Computed values

According to PBEsol, Al1 N1 Ti3 [Pm3̄m] (-3% isotropic strain within the (111) plane) has a calculated VBM–CBM gap of 0.0 eV.
At the r2SCAN level, Cu2InGaTe4 [Pmm2] shows a calculated VBM–CBM gap of 0.2 eV. Experimentally, Cu2InGaTe4 (alloy, I-42d) has a band gap of 1.27 eV (film, optical absorption).
According to HSE06, Cu1 Ga2 Te4 [I4̄2m] (initial space group I4̄2m) has a calculated VBM–CBM gap of 0.0 eV.
At the r2SCAN level, ordered Cd₀.₅Hg₀.₅S [Pna2₁] shows a calculated VBM–CBM gap of 0.7 eV.
According to HSE06, O12 Se3 W1 [C2] has a calculated VBM–CBM gap of 1.6 eV.
According to r2SCAN+D3(BJ)-ATM, C₆H₁₆B₂Cl₄N₂ [P1̄] has a calculated VBM–CBM gap of 6.5 eV.
According to PBEsol, Ag1 F6 Zr1 [Fm3̄m] has a calculated VBM–CBM gap of 0.0 eV.
According to PBEsol, CuC2N3 [Pnma] (+2% biaxial strain in the (001) plane, other dimensions held) has a calculated VBM–CBM gap of 2.6 eV.
At the M06-HF level, Bi2 N2 O1 S1 Th4 [C222] shows a calculated VBM–CBM gap of 5.1 eV.
At the HSE06+D3(BJ) level, C₄H₆I₂N₂Zn [Cmcm] shows a calculated VBM–CBM gap of 5.1 eV.
According to HISS, LaAu4Ga3 [P4/mmm] has a calculated VBM–CBM gap of 0.0 eV.
According to mBEEF, Ti3InO [Cmcm] has a calculated VBM–CBM gap of 0.0 eV.